{"compound": "PbSn3Pd2Ca2", "space_group": "Cm, monoclinic", "method": "DFT (r2SCAN)", "mean atomic volume [Å³ per atom]": 23.8}
{"compound": "CuPbSbTe3", "space_group": "P21/m, monoclinic", "method": "SG4", "mean atomic volume [Å³ per atom]": 28.5}
{"compound": "InCo2Nb2", "space_group": "P4/mbm, tetragonal", "system": "+3% strain applied along the [100] axis", "method": "DFT (r2SCAN)", "mean atomic volume [Å³ per atom]": 15.3}
{"compound": "MoN", "space_group": "Pnma", "system": "-0.8% uniaxial strain along [001]", "method": "PET-MAD-S 1.6 (machine-learned potential)", "mean atomic volume [Å³ per atom]": 10.0, "observed": "unstrained MoN (P63mc): volume 10.01 Å³/atom (diffraction)"}
{"compound": "ε-FeSi", "space_group": "P213", "system": "+3% uniaxial strain along [110]", "method": "hybrid DFT (HSE06)", "mean atomic volume [Å³ per atom]": 10.7}
{"compound": "hexagonal close-packed aluminum", "method": "EAM (force field)", "mean atomic volume [Å³ per atom]": 17.0, "observed": "Al (Fm-3m): volume 16.41 Å³/atom (diffraction)"}
{"compound": "Ga2Ni3IrMn2", "space_group": "P-4m2, tetragonal", "method": "DFT (LDA)", "mean atomic volume [Å³ per atom]": 11.7}
{"compound": "SrTiH4", "space_group": "R-3m", "method": "DFT (PBEsol)", "mean atomic volume [Å³ per atom]": 10.4}
{"compound": "GeI3", "space_group": "R-3", "method": "MACE-MPA-0+D3(BJ) (machine-learned potential)", "mean atomic volume [Å³ per atom]": 41.2}
{"compound": "LaRbSe2", "space_group": "R-3m, rhombohedral", "method": "sX-LDA", "mean atomic volume [Å³ per atom]": 32.5, "observed": "volume 33.60 Å³/atom (153 K, diffraction)"}
{"compound": "CH4N2Se", "space_group": "P21212, orthorhombic", "system": "P = 3 GPa", "method": "r2SCAN+D3(BJ)", "mean atomic volume [Å³ per atom]": 9.9}
{"compound": "Ru6MoCr", "space_group": "P-6m2, hexagonal", "system": "+1% strain applied along the [11-20] axis", "method": "hybrid DFT (HSE06)", "remark": "doubtful: the cell isn't fully relaxed", "mean atomic volume [Å³ per atom]": 13.3}
{"compound": "B2 RuTi", "system": "-1.5% strain applied along the [111] axis", "method": "TPSS", "mean atomic volume [Å³ per atom]": 14.3, "observed": "unstrained RuTi (Pm-3m): volume 14.42 Å³/atom (diffraction)"}
{"compound": "NbB12", "space_group": "Fm-3m, cubic", "method": "DFT (PBEsol)", "mean atomic volume [Å³ per atom]": 7.5}
{"compound": "Al4CdAs2P2S", "space_group": "Pm, monoclinic", "system": "-1.5% isotropic strain within the (001) plane", "method": "MACE-MPA-0 (machine-learned potential)", "mean atomic volume [Å³ per atom]": 22.2}
{"compound": "AgLaKFrCl6", "space_group": "F-43m, cubic", "method": "hybrid DFT (HSE06)", "mean atomic volume [Å³ per atom]": 33.5}